Simulation summary

compound; symmetry; case; functional; remark; result; measured
Sc₆Ni₂In; Immm; temperature: 300; Boltzmann equation in PET-MAD, on a structure that the potential relaxed and DFT didn't; "without scattering by electrons; metallic, and in good metals electrons carry most of the heat; the lattice part leaves out scattering by electrons, so may be too high"; "lattice thermal conductivity along b at 300 K by the Boltzmann equation in a learned potential 2.02 W/(m K); lattice thermal conductivity along c at 300 K by the Boltzmann equation in a learned potential 1.73 W/(m K)"; -
Tl₄Ni₇(PO₄)₆; Cm; -; r2SCAN+U; -; bulk modulus 100 GPa; -
RaF₂ (radium fluoride); Fm-3m; -; r2SCAN+U; -; formation energy -4.09 eV/atom; -
SiTe₂ (silicon ditelluride); P2₁/c; -; r2SCAN+rVV10; -; formation energy -0.08 eV/atom; -
Rb2PtTe2; Immm; -; r2SCAN+rVV10; -; volume 34.3 Å³/atom; -
SnP₂Se₆; R3; -; a photovoltaic cell's simulation (drift-diffusion, with HSE06's gap and AMSET on r2SCAN's bands); -; "cell efficiency in sunlight 12.12 %; fill factor in sunlight 75 %; short-circuit current per watt in sunlight 251 mA/W; open-circuit voltage in sunlight 0.64 V"; -
Ni₃Si (trinickel silicide); P6₃/mmc; -; r2SCAN; -; "density 8.13 g/cm³; energy above competing phases 31 meV/atom; cohesive energy 5.06 eV/atom; states at Fermi level 0.49 per eV per atom"; Ni3Si (Pm-3m): density = 7.857 g/cm³ (X-ray)
AgZn₂Al; R-3m; -; r2SCAN; -; volume 15.5 Å³/atom; -
rock-salt lanthanum phosphide; Fm-3m; -; r2SCAN; -; volume 28.0 Å³/atom; volume = 27.18 Å³/atom (diffraction)
InSiS₃; P-31m; -; TASK; -; theoretical band gap 2.38 eV; -
cubic Laves phase LaPt₂; -; -; r2SCAN; -; bulk modulus 156 GPa; -
La₃Pt₃Bi₄; I-43d; -; r2SCAN+rVV10; -; magnetic moment 0.00 μB/atom; -
Ag₆CrF₁₂; R-3; (11-20) slab; r2SCAN; -; surface energy 0.33 J/m2; -
Ni₃Mo₂O₈(TeO₃); C2/m; -; r2SCAN+U; -; "shear modulus 53 GPa; Young's modulus 136 GPa"; -
BaV8O16; P-1; -; r2SCAN+U; -; bulk modulus 143 GPa; -
Mg2BN2Br; C2/c; -; HSE06; -; "theoretical least direct gap 5.09 eV; theoretical band gap with spin-orbit coupling 4.61 eV"; -
Ti₃SbN; Pm-3m; (100) slab; r2SCAN; -; surface energy 1.22 J/m2; -
Li4Ni3Sn5O16; P1; -; r2SCAN+U; -; formation energy -1.80 eV/atom; -
Hg₂Cd₂TeSe₃; C2; -; r2SCAN+rVV10; -; formation energy -0.43 eV/atom; -
Fe₂Ti₂O₇; C2/m; -; r2SCAN+U; -; "shear modulus 51 GPa; Young's modulus 138 GPa"; -
Co₅Al; P-62m; -; r2SCAN; -; "largest atomic moment 1.85 μB; magnetisation 1.48 T; size of the spin polarisation at Fermi level 47 %; lead of parallel spins over the best other order 103 meV per magnetic atom"; -
YMoO3; Pnma; -; r2SCAN; -; magnetic moment 0.00 μB/atom; -
Ca4N2BrF; Pm; -; HSE06; -; theoretical band gap 2.75 eV; -
CuMn2O6; Pnnm; -; r2SCAN+U; -; formation energy -1.25 eV/atom; -
LaTi₂Pd₂; C2/m; (310) slab; r2SCAN; perhaps lowered by a distortion; surface energy 1.22 J/m2; -
Cu6I5Br; P3m1; (10-13) surface; r2SCAN+rVV10; -; surface energy 0.22 J/m2; -
NaZn₂GaSe₄; I-4; (103) slab; r2SCAN+rVV10; -; surface energy 0.49 J/m2; -
Nd₆UO₁₂; R-3; -; r2SCAN; -; bulk modulus 136 GPa; -
SrLaMnSbO₆; Pc; -; r2SCAN; -; formation energy -2.64 eV/atom; -
FeAlO₃; R3c; -; HSE06; -; theoretical least direct gap 3.90 eV; -
NaNbO₂; P6₃/mmc; -; r2SCAN; -; magnetic moment 0.00 μB/atom; -
Ti2V3C4; C2/m; (201) surface; r2SCAN; -; work function 3.50 eV; -